formula	symmetry	case	method	remark	result	experiment
WSSe	R3m	sheet, 3 layers	PBE+D3(BJ)	-	mean distance to the nearest neighbour 2.454 Å; height between the outermost atoms 15.68 Å; mean spacing of the layers 6.206 Å	-
ordered GeS0.5Se0.5	P21/m	2D form, N = 2 layers	HSE06@PBE	-	ionization energy 5.0 eV	GeS0.5Se0.5 (alloy, Pnma): ionisation energy 5.6 eV (XPS)
HfRe2 (10-10) surface	P63/mmc	4.5 Å slab	DFT-r2SCAN	-	density of states within about 0.2 eV of the Fermi level 1.352 states/eV per atom	-
Ba2SnPbO6 (100) surface	I4/m	5.9 Å slab	SevenNet-l3i5 (machine-learned potential)	-	surface energy 0.7 J/m2	-
hP12-WB2	P63/mmc	Mo substituting for W, 1 in 16	DFT-PBEsol	-	substitution energy -0.4 eV	-
Pt	Fm-3m	(001) surface, 3.9 Å film	r2SCAN+SOC	-	density of states within about 0.2 eV of the Fermi level 1.556 states/eV per atom	-
SnGeSi2O8	Immm	neutral O vacancy (next to 1 Ge, 1 Si and 1 Sn), 36-atom cell	LAK	-	calculated widest gap near the Fermi level 3.048 eV; calculated gap between filled and empty levels 3.048 eV	-
Li3Ga2	R-3m	neutral lithium-on-gallium antisite defect, calculated in a cell of 35 atoms	SCAN	-	density of states within about 0.4 eV of the Fermi level 0.207 states/eV per atom	-
Au	-	film with its surfaces parallel to the (001) planes, ca. 12 Å thick, outermost gold exchanged for tantalum	PBE+SOC	-	density of states within about 0.2 eV of the Fermi level 1.214 states/eV per atom	-
Al5InN6	C2/m	-	DFT-PBEsol	-	volume 9 Å³/atom	-
α-ThSi2-type SrSi2 (110) surface	-	4.7 Å slab	PBEsol+D3	doubtful: it includes the strain energy of another functional's geometry	surface energy 0.9 J/m2	-
Bi2InSbTe6	Pm	2D form, N = 2 layers	DFT-HSE06	doubtful	ionization energy 5.4 eV	-
zinc-blende Sn0.5Si0.5	-	-	DFT-PBE	-	volume 28 Å³/atom	-
In3Ga3Al2N8	P3m1	neutral vacancy on the gallium sublattice (site 3 of 3), calculated in a cell of 48 atoms	DFT-PBE	doubtful: the moment doesn't fit the electron count, so bands are partly filled on this k-mesh	net spin moment of the cell 2.81 μB; largest spin moment on one atom 0.459 μB	-
V3GeN	Cmcm	-	PET-OMAD-S (machine-learned potential)	-	volume 12 Å³/atom	-
Mg3ZnS2O2	Cmmm	-	DFT-PBEsol	-	calculated band gap 2.2 eV	-
RuCoAl2	Fm-3m	Fe substituting for Ru, 1 in 8	DFT-PBE	doubtful	density of states within about 0.4 eV of the Fermi level 0.523 states/eV per atom	-
K2FCl	Pma2	-	DFT-PBEsol	-	mean electron mass 0.52 m_e	-
rock-salt YbS (001) surface	-	17.0 Å slab	DFT-PBE	-	work function 2.6 eV	-
NaNO2	Imm2	(010) surface, 13.7 Å film	HSE06@PBE	-	ionization energy 7.5 eV	-
FeNiGe2	Pmn21	-	DFT-PBE	doubtful: it includes the strain energy of another functional's geometry	energy of formation -0.2 eV/atom	-
ordered In0.5Ga1.5O3	Cm	neutral vacancy on the gallium sublattice (site 1 of 3), calculated in a cell of 30 atoms	PBEsol+D3	-	calculated widest gap near the Fermi level 0.780 eV; calculated gap between filled and empty levels 0.000 eV	In0.5Ga1.5O3 (alloy): band gap 4.55 eV (film)
MgGeN2 (11-20) surface	P3m1	8.0 Å slab	DFT-HSE06	-	calculated smallest direct gap 1.968 eV	MgGeN2 (Pna21): band gap 4.28 eV (film, optical transmittance)
ScGaO3	R3c	-	SevenNet-0 (machine-learned potential)	-	energy of mixing from Sc2O3 and Ga2O3 in the R-3c structure 23.47 meV/atom	-